Computed values

Compound; Space group; Case; Functional; Remark; Result; observed
W7MoSe16; P-6m2; -; r2SCAN+rVV10; -; heat of formation -0.62 eV/atom; -
Pb10Ir6O27; R3m; neutral O vacancy, O-rich; DFT-r2SCAN; -; formation enthalpy 0.34 eV; -
orthorhombic Ti8Mo9Al47; Pmmm, No. 47; -; DFT-r2SCAN; -; "calculated density 4.30 g/cm³; energy relative to competing phases 28 meV per atom; E_coh 4.39 eV/atom; density of states at the Fermi level 0.33 per eV per atom"; -
L12 HfAl3; Pm-3m; -; DFT-PBEsol; -; heat of formation -0.38 eV/atom; HfAl3 (I4/mmm): formation enthalpy -148 kJ/mol (powder, 300 K, high-temperature direct drop calorimetry)
orthorhombic TiFeSi; Ima2, No. 46; non-spin-polarized; r2SCAN+rVV10; -; volume per atom 12.6 Å^3/atom; TiFeSi (Ima2): volume 13.23 Å³/atom (diffraction)
hexagonal bismuth orthophosphate; P3_121, No. 152; -; DFT-r2SCAN; -; "shear elastic modulus 42 GPa; Young's modulus 104 GPa"; -
cubic Mn7Ni17Sn8; Fm-3m, No. 225; -; DFT-r2SCAN; -; volume per atom 13.5 Å^3/atom; -
rhombohedral SbSCl (antimony sulfochloride); R3m, No. 160; -; r2SCAN+rVV10; -; volume per atom 26.7 Å^3/atom; -
Cs20As4PoS15F8; Cm; -; HSEsol; -; computed Eg 2.56 eV; -
HfNb3O6; R-3; -; DFT-r2SCAN; -; heat of formation -2.91 eV/atom; -
Cr2Be3Si; P4332; -; DFT-r2SCAN; -; bulk elastic modulus 131 GPa; -
orthorhombic FePd3Cd; Cmmm, No. 65; -; DFT-r2SCAN; -; volume per atom 15.3 Å^3/atom; -
tetragonal AlTi15O32; I-4m2, No. 119; -; r2SCAN+U; -; "calculated density 3.82 g/cm³; energy relative to competing phases 31 meV per atom"; -
orthorhombic BaCdO2(0 1 1) slab; Pnma, No. 62; -; DFT-r2SCAN; -; E_surf 0.86 J/m²; -
triclinic KB2C4N; P1, No. 1; -; r2SCAN+rVV10; -; "calculated density 1.98 g/cm³; E_coh 6.58 eV/atom"; -
rhombohedral CuZnScO3; R3m, No. 160; -; the study of doping limits (r2SCAN, against HSE06's band edges); -; "p-type Fermi level limit above Ev -0.01 eV; n-type doping limit (E_CBM − EF) 1.39 eV"; -
rhombohedral TiTa4Re4Os(10-17) slab; R-3m, No. 166; -; DFT-r2SCAN; -; E_surf 3.52 J/m²; -
tetragonal TlGdW2O8; I-4, No. 82; -; DFT-r2SCAN; the magnetic order is undecided; "site magnetic moment (max.) 6.92 μB; μ0M 0.47 T; energy advantage of parallel spin alignment over the best alternative arrangement -1 meV per magnetic atom"; -
trigonal Ca3Ag2Sn2P4; P-3m1, No. 164; -; r2SCAN+rVV10; -; bulk elastic modulus 50 GPa; -
Sc3GaO6; R-3; -; DFT-r2SCAN; -; magnetic moment 0.00 μ_B/atom; -
tetragonal Th2FeIr5B2(2 0 1) slab; P4/mbm, No. 127; -; DFT-r2SCAN; -; work function Φ 3.42 eV; -
orthorhombic CsTbMo2O8; Pccm, No. 49; -; r2SCAN+rVV10; -; "calculated density 5.37 g/cm³; energy relative to competing phases -55 meV per atom"; -
CuCo2RhTe6; P-31m; -; r2SCAN+rVV10; -; magnetic moment 0.00 μ_B/atom; -
cubic Ni6CuZnN2; Pm-3m, No. 221; -; DFT-r2SCAN; -; "shear elastic modulus 67 GPa; Young's modulus 183 GPa"; -